Relaxed structures from a DFT study of Ru on Al's site in AlF3 (R-3c)

They can include metastable forms and reference structures, such as a clean host or a free molecule. Learned potentials proposed many of the starting structures, and made any amorphous part.

A periodic cell (Al15F48Ru, charge +1, net moment 2 μB), relaxed in DD-RSH-CAM with forces of up to 0.33 eV/Å left:
64
Lattice="-4.884 -8.4593 0 -9.768 0 0 -4.884 -2.8198 -8.323" pbc="T T T"
F -14.42 -9.88 -7.278
F -11.078 -8.05 -7.347
F -15.995 -7.949 -7.281
F -13.534 -7.55 -7.281
F -7.034 -5.579 -7.343
F -11.191 -3.299 -7.345
F -9.329 -9.866 -7.237
F -8.672 -7.491 -7.233
F -11.896 -5.681 -7.223
F -13.633 -3.939 -7.2
F -8.737 -3.778 -7.222
F -6.382 -3.137 -7.231
Al -14.649 -8.459 -6.243
Al -9.782 -8.387 -6.188
Al -12.148 -4.258 -6.196
Al -7.375 -4.265 -6.196
F -10.86 -9.437 -5.263
F -5.931 -4.69 -5.262
F -12.495 -2.795 -5.253
F -15.764 -9.368 -5.206
F -13.304 -8.969 -5.206
F -14.879 -7.04 -5.209
F -10.159 -7.015 -5.195
F -8.376 -5.289 -5.196
F -10.76 -4.613 -5.198
F -8.446 -8.88 -5.144
F -13.216 -5.177 -5.12
F -7.637 -2.88 -5.123
Al -14.65 -5.64 -4.163
Al -9.766 -5.64 -4.163
Al -12.208 -1.41 -4.162
Al -7.324 -1.41 -4.163
F -11.895 -8.4 -3.202
F -6.316 -6.102 -3.205
F -11.085 -2.4 -3.182
F -7.036 -8.483 -3.073
F -8.771 -6.666 -3.128
F -13.6 -6.589 -3.063
F -11.155 -5.99 -3.129
F -9.372 -4.264 -3.13
F -4.652 -4.239 -3.116
F -6.227 -2.31 -3.119
F -3.768 -1.912 -3.12
F -8.672 -1.842 -3.062
Al -12.156 -7.014 -2.129
Al -7.383 -7.021 -2.129
Al -9.75 -2.892 -2.137
Al -4.882 -2.82 -2.083
F -13.15 -8.141 -1.092
F -10.795 -7.502 -1.103
F -5.896 -7.337 -1.127
F -7.635 -5.598 -1.103
F -10.859 -3.789 -1.093
F -10.202 -1.414 -1.089
F -8.34 -7.98 -0.981
F -12.498 -5.701 -0.982
F -5.997 -3.729 -1.045
F -3.537 -3.331 -1.045
F -8.453 -3.229 -0.979
F -5.112 -1.399 -1.048
Al -12.207 -4.229 -0.001
Al -7.324 -4.23 -0.001
Al -4.881 0 -0.001
Ru -0.004 -0.002 -0.002

A periodic cell (Al15F48Ru, net moment 1 μB), relaxed in DD-RSH-CAM:
64
Lattice="-4.884 -8.4593 0 -9.768 0 0 -4.884 -2.8198 -8.323" pbc="T T T"
F -14.4 -9.876 -7.277
F -16.004 -7.969 -7.275
F -11.098 -8.041 -7.332
F -13.55 -7.532 -7.278
F -7.024 -5.593 -7.331
F -11.181 -3.288 -7.335
F -9.282 -9.788 -7.182
F -8.672 -7.432 -7.228
F -11.864 -5.693 -7.226
F -13.6 -3.986 -7.184
F -8.763 -3.796 -7.226
F -6.417 -3.148 -7.184
Al -14.65 -8.46 -6.243
Al -9.76 -8.417 -6.211
Al -12.174 -4.257 -6.211
Al -7.365 -4.245 -6.21
F -15.75 -9.379 -5.206
F -10.859 -9.435 -5.246
F -13.301 -8.955 -5.209
F -14.893 -7.045 -5.208
F -10.13 -7.027 -5.198
F -8.381 -5.259 -5.195
F -5.932 -4.69 -5.247
F -10.786 -4.629 -5.197
F -12.505 -2.794 -5.247
F -8.421 -8.844 -5.111
F -13.212 -5.199 -5.108
F -7.66 -2.873 -5.111
Al -14.65 -5.639 -4.163
Al -9.766 -5.64 -4.163
Al -12.208 -1.41 -4.163
Al -7.324 -1.41 -4.163
F -11.872 -8.406 -3.215
F -6.319 -6.081 -3.217
F -11.11 -2.435 -3.214
F -7.026 -8.485 -3.078
F -8.746 -6.65 -3.129
F -13.6 -6.589 -3.078
F -11.151 -6.02 -3.13
F -9.402 -4.252 -3.128
F -4.639 -4.234 -3.118
F -6.23 -2.325 -3.116
F -3.781 -1.9 -3.119
F -8.672 -1.844 -3.08
Al -12.167 -7.034 -2.115
Al -7.358 -7.022 -2.115
Al -9.772 -2.863 -2.115
Al -4.882 -2.82 -2.082
F -13.115 -8.131 -1.141
F -10.769 -7.484 -1.099
F -5.932 -7.293 -1.142
F -7.667 -5.586 -1.099
F -10.859 -3.847 -1.097
F -3.528 -3.31 -1.05
F -10.249 -1.491 -1.143
F -8.351 -7.992 -0.991
F -12.508 -5.686 -0.994
F -5.981 -3.747 -1.047
F -8.433 -3.239 -0.994
F -5.132 -1.403 -1.048
Al -12.208 -4.23 -0.001
Al -7.324 -4.23 -0.001
Ru -9.766 0 0
Al -4.882 0 -0.001

A periodic cell (Al15F48Ru, charge -1), relaxed in DD-RSH-CAM with forces of up to 0.16 eV/Å left:
64
Lattice="-4.884 -8.4593 0 -9.768 0 0 -4.884 -2.8198 -8.323" pbc="T T T"
Ru -9.768 -11.276 -8.321
F -14.392 -9.877 -7.271
F -16.008 -7.976 -7.27
F -11.102 -8.045 -7.335
F -13.554 -7.526 -7.273
F -7.016 -5.594 -7.335
F -11.183 -3.281 -7.338
F -8.674 -7.387 -7.22
F -11.825 -5.714 -7.218
F -8.801 -3.82 -7.217
F -9.208 -9.746 -7.137
F -13.601 -4.07 -7.137
F -6.489 -3.105 -7.138
Al -14.649 -8.46 -6.245
Al -9.748 -8.434 -6.221
Al -12.195 -4.258 -6.221
Al -7.355 -4.227 -6.22
F -15.749 -9.378 -5.211
F -10.861 -9.441 -5.243
F -13.303 -8.954 -5.214
F -14.893 -7.047 -5.213
F -10.13 -7.031 -5.201
F -8.378 -5.259 -5.199
F -5.926 -4.69 -5.244
F -10.788 -4.627 -5.2
F -12.508 -2.789 -5.245
F -8.416 -8.81 -5.069
F -13.186 -5.219 -5.067
F -7.693 -2.886 -5.068
Al -14.65 -5.64 -4.163
Al -9.766 -5.64 -4.163
Al -12.208 -1.41 -4.163
Al -7.324 -1.41 -4.163
F -11.839 -8.393 -3.257
F -6.345 -6.06 -3.259
F -11.115 -2.469 -3.256
F -7.023 -8.491 -3.081
F -8.743 -6.652 -3.126
F -13.606 -6.59 -3.081
F -11.154 -6.02 -3.127
F -9.402 -4.249 -3.125
F -4.639 -4.233 -3.112
F -6.229 -2.325 -3.111
F -3.783 -1.902 -3.114
F -8.67 -1.838 -3.082
Al -12.176 -7.052 -2.105
Al -7.337 -7.021 -2.105
Al -9.783 -2.845 -2.105
Al -4.882 -2.82 -2.081
F -13.043 -8.175 -1.187
F -5.93 -7.21 -1.189
F -10.322 -1.533 -1.188
F -10.731 -7.46 -1.108
F -7.706 -5.566 -1.108
F -10.857 -3.892 -1.105
F -5.978 -3.753 -1.052
F -3.523 -3.303 -1.055
F -5.14 -1.402 -1.054
F -8.349 -7.998 -0.988
F -12.515 -5.685 -0.99
F -8.429 -3.234 -0.99
Al -12.208 -4.23 -0.001
Al -7.324 -4.23 -0.001
Al -4.882 0 -0.001

A periodic cell (Al15F48Ru, charge -2, net moment 1 μB), relaxed in DD-RSH-CAM:
64
Lattice="-4.884 -8.4593 0 -9.768 0 0 -4.884 -2.8198 -8.323" pbc="T T T"
F -11.105 -8.085 -7.355
F -7.011 -5.581 -7.351
F -11.208 -3.305 -7.362
F -14.415 -9.884 -7.257
F -16.011 -7.965 -7.258
F -13.542 -7.528 -7.262
F -8.681 -7.342 -7.216
F -11.713 -5.769 -7.194
F -8.834 -3.838 -7.209
F -9.086 -9.691 -7.099
F -6.595 -3.024 -7.1
F -13.617 -4.419 -7.036
Al -14.647 -8.454 -6.248
Al -9.743 -8.439 -6.232
Al -12.199 -4.301 -6.215
Al -7.346 -4.216 -6.224
F -10.859 -9.462 -5.256
F -5.888 -4.663 -5.275
F -12.519 -2.782 -5.279
F -15.757 -9.35 -5.206
F -13.307 -8.973 -5.225
F -14.856 -7.035 -5.232
F -10.147 -7.029 -5.209
F -8.368 -5.272 -5.203
F -10.761 -4.606 -5.2
F -8.43 -8.78 -5.011
F -7.709 -2.914 -5.008
F -13.104 -5.229 -4.92
Al -14.65 -5.64 -4.163
Al -9.766 -5.64 -4.163
Al -12.208 -1.41 -4.163
Al -7.324 -1.41 -4.163
F -6.427 -6.051 -3.405
F -11.823 -8.365 -3.317
F -11.102 -2.499 -3.314
F -8.771 -6.674 -3.126
F -13.644 -6.616 -3.051
F -11.164 -6.007 -3.122
F -9.385 -4.25 -3.117
F -4.675 -4.244 -3.093
F -6.225 -2.306 -3.101
F -3.774 -1.929 -3.119
F -8.673 -1.817 -3.069
F -7.013 -8.497 -3.047
Al -12.185 -7.063 -2.102
Al -7.333 -6.978 -2.111
Al -9.788 -2.841 -2.093
Al -4.884 -2.825 -2.077
F -5.914 -6.86 -1.289
F -12.937 -8.255 -1.226
F -10.446 -1.589 -1.227
F -10.698 -7.441 -1.117
F -7.818 -5.51 -1.131
F -10.851 -3.937 -1.109
F -5.989 -3.751 -1.063
F -3.521 -3.314 -1.067
F -5.117 -1.395 -1.069
F -8.324 -7.975 -0.964
F -12.521 -5.698 -0.974
F -8.426 -3.194 -0.971
Al -12.208 -4.23 -0.001
Al -7.324 -4.23 -0.001
Ru -9.766 0 -0.001
Al -4.882 0 -0.001

A periodic cell (Al15F48Ru, charge -2, net moment 3 μB), relaxed in DD-RSH-CAM:
64
Lattice="-4.884 -8.4593 0 -9.768 0 0 -4.884 -2.8198 -8.323" pbc="T T T"
F -11.083 -8.073 -7.361
F -7.006 -5.559 -7.366
F -11.216 -3.294 -7.369
F -14.424 -9.888 -7.254
F -16.009 -7.95 -7.251
F -13.536 -7.545 -7.265
F -8.679 -7.298 -7.201
F -11.745 -5.761 -7.191
F -8.878 -3.863 -7.193
F -8.973 -9.632 -7.052
F -13.618 -4.342 -7.054
F -6.706 -2.959 -7.055
Al -14.649 -8.458 -6.249
Al -9.729 -8.421 -6.215
Al -12.195 -4.284 -6.216
Al -7.377 -4.216 -6.214
F -10.856 -9.479 -5.277
F -5.9 -4.671 -5.277
F -12.529 -2.769 -5.29
F -15.774 -9.334 -5.214
F -13.317 -8.998 -5.231
F -14.84 -7.036 -5.23
F -10.164 -7.023 -5.2
F -8.37 -5.295 -5.202
F -10.762 -4.602 -5.203
F -8.443 -8.751 -4.954
F -7.727 -2.941 -4.953
F -13.12 -5.213 -4.944
Al -14.65 -5.64 -4.163
Al -9.766 -5.64 -4.163
Al -12.208 -1.41 -4.163
Al -7.324 -1.41 -4.163
F -11.804 -8.339 -3.373
F -6.412 -6.066 -3.382
F -11.089 -2.528 -3.372
F -8.77 -6.677 -3.122
F -11.162 -5.984 -3.123
F -9.368 -4.256 -3.125
F -4.691 -4.244 -3.096
F -6.214 -2.281 -3.095
F -3.758 -1.945 -3.112
F -7.003 -8.51 -3.035
F -13.631 -6.608 -3.049
F -8.675 -1.8 -3.048
Al -12.155 -7.063 -2.112
Al -7.337 -6.995 -2.109
Al -9.803 -2.858 -2.11
Al -4.882 -2.822 -2.077
F -12.825 -8.32 -1.271
F -5.914 -6.937 -1.272
F -10.558 -1.647 -1.273
F -10.653 -7.417 -1.132
F -7.787 -5.518 -1.134
F -10.853 -3.982 -1.125
F -5.996 -3.734 -1.06
F -3.522 -3.329 -1.074
F -5.108 -1.391 -1.071
F -8.316 -7.985 -0.956
F -12.525 -5.72 -0.96
F -8.449 -3.207 -0.965
Al -12.208 -4.23 -0.001
Al -7.324 -4.23 -0.001
Ru -9.766 0 -0.001
Al -4.882 0 -0.001
